Compound & Space group & System & Method & Remark & Result & observed \\
\hline
Hf2Rh3 & I4/mmm & - & DFT (LDA) & - & theoretical band gap 0.00 eV & - \\
ScMg$_{3}$Te$_{4}$ & #65 & in the Mg$_{3}$YTe$_{4}$ lattice & DFT-PBEsol & - & mean distance to the nearest neighbour 2.988 Å; mean distance from the Sc site to its 6 nearest neighbours 2.983 Å & - \\
C$_{6}$Br$_{4}$O$_{6}$Ru$_{2}$ & #12 & under +1.2% shear between [100] and [010] & HSE06+D3 & - & mean distance to the nearest neighbour 1.536 Å; shortest distance from O to its first shell of neighbours 1.136 Å; longest distance from O to its first shell of neighbours 1.138 Å & - \\
SnAu$_{3}$ & #225 & - & OFR2 & - & formation energy 0.00 eV per atom & - \\
SnCdPb$_{2}$S$_{4}$ & #123 & - & WC & - & density of states within about 0.4 eV of the Fermi level 0.050 states/eV per atom & - \\
Nb$_{2}$SrSe$_{6}$ & #162 & - & DFT-HSE06 & - & onset of strong absorption (10 per μm) 1.450 eV; reflectance at 589 nm 35.00 %; refractive index at 589 nm 3.087; extinction coefficient at 589 nm 1.515; refractive index at 193 nm 1.780; extinction coefficient at 193 nm 1.565 & - \\
C$_{13}$H$_{16}$Ru & #2 & under 6 GPa & HSE06+D3(BJ) & doubtful: the cell isn't fully relaxed & theoretical band gap 4.22 eV & - \\
PuPd & Pnma & - & WC & - & density of states within about 0.2 eV of the Fermi level 3.956 states/eV per atom; spin polarisation near the Fermi level 87.01 %; largest spin moment on one atom 5.024 μB & - \\
scheelite-type yttrium orthovanadate & #88 & under biaxial strain of -1.2% in the (100) plane & PET-OMat-S (machine-learned potential) & - & volume 12.0 Å³ per atom & unstrained YVO4 (I41/amd): volume = 13.28 Å³/atom (diffraction) \\
HfWS$_{2}$Te$_{2}$ & #164 & under biaxial strain of -0.5% in the (0001) plane & r2SCAN+D3(BJ) & - & lattice constant a 3.299 Å; lattice constant c 28.09 Å; density 8.554 g/cm³; mean distance to the nearest neighbour 2.667 Å; shortest distance from Hf to its first shell of neighbours 2.898 Å; longest distance from Hf to its first shell of neighbours 2.898 Å & - \\
PtTiSc & #189 & - & DFT-PBEsol & - & volume 18.1 Å³ per atom & - \\
PbZn2Se2Te & Immm & - & PET-OMAD-S (machine-learned potential) & without LO-TO splitting & highest zone-center phonon frequency 182 cm⁻¹ & - \\
TaRb$_{2}$FrTe$_{4}$ & #111 & 67% unlike-species pairs, P222 ordering & optPBE-vdW & doubtful: it includes the strain energy of another functional's geometry & energy relative to the I-42m order 6.953 meV/atom & - \\
Al$_{2}$CuAgS$_{4}$ & #121 & - & DFT-r2SCAN & - & volume 19.6 Å³ per atom & - \\
bismuth oxide iodide (BiOI) & - & freestanding sheet, +2.25% in-plane biaxial strain & DFT-PBEsol & - & hole mass (harmonic mean over directions) 0.531 m_e; energy relative to the unstrained cell 9.278 meV/atom; mean in-plane stress, positive in tension 2.467 N/m & - \\
C$_{18}$H$_{18}$Br$_{2}$N$_{2}$O$_{2}$ & #2 & under 1 GPa & HSE06+D3(BJ) & doubtful & mean electron effective mass 2.39 electron masses & - \\
GaSb$_{3}$S$_{3}$Te$_{3}$ & #6 & -1.5% strain along [010], no Poisson relaxation & r2SCAN+rVV10 & - & reflectance at 589 nm 54.27 %; refractive index at 589 nm 4.608; extinction coefficient at 589 nm 2.976; refractive index at 193 nm 1.208; extinction coefficient at 193 nm 1.732 & - \\
Cs2Li2HfS4 & C222 & - & DFT-r2SCAN & - & theoretical band gap 3.51 eV & - \\
Sc2In3YN6 & P3m1 & - & DFT-r2SCAN & - & elastic constant C33 363.4 GPa; elastic constant C44 93.65 GPa; Poisson's ratio (Hill average) 0.254; longitudinal speed of sound in a polycrystal 7.125 km/s; transverse speed of sound in a polycrystal 4.090 km/s; elastic Debye temperature 581.4 K & - \\
Al$_{8}$Pt$_{2}$Rh$_{3}$Ir$_{3}$ & #12 & - & DFT-PBEsol & - & density of states within about 0.4 eV of the Fermi level 0.269 states/eV per atom; energy relative to the Fmm2 order with 57% unlike pairs -4.527 meV/atom & - \\
Ni$_{2}$PdCoSi$_{4}$ & #6 & under biaxial strain of +3% in the (001) plane & DFT-r2SCAN & doubtful & energy relative to the unstrained cell 19.89 meV/atom & - \\
Ag2CdGeSSe3 & Amm2 & - & DFT-HSE06 & - & density 5.399 g/cm³; mean distance to the nearest neighbour 2.426 Å; lattice constant a 8.191 Å; lattice constant b 8.292 Å; lattice constant c 12.13 Å & - \\
Mn2RuInN & P4/mmm & - & DFT (LDA) & - & formation energy -0.20 eV per atom & - \\
Ta$_{4}$WCrZr$_{2}$C$_{8}$ & #2 & under biaxial strain of -1.5% in the (001) plane & DFT-r2SCAN & - & theoretical band gap 0.00 eV & - \\